How well do first-principles methods describe X2-Y2SiO5 (C2/c)?

Bulk modulus. Calculations give 99 GPa with r2SCAN meta-GGA and 93 GPa with r²SCAN+rVV10. Experiment gives 108 GPa (polycrystal, impulse excitation).